B-Ta₂O₅ (C2/c) by GW (G0W0 from r²SCAN) -> calculated electronic band gap 4.66 eV [experiment: Ta2O5 (Amm2): band gap 4.0 eV (powder, diffuse reflectance)]
ramsdellite TiO₂, uniaxial [001] strain of +2.4% by PBEsol -> cell volume per atom 11.4 Å^3/atom [experiment: unstrained TiO2 (Pnma): volume 11.43 Å³/atom (diffraction)]
Mn₂PtAl₃ (Pmmm), parallel spins by PBEsol (remark: doubtful: the k-mesh, or the interpolation on it, may be too coarse) -> unit-cell parameter a 2.928 Å, lattice constant b 3.042 Å
Pt₂Al₃ (P3̄m1) by PET-OMat-S (machine-learned potential) -> cell volume per atom 16.3 Å^3/atom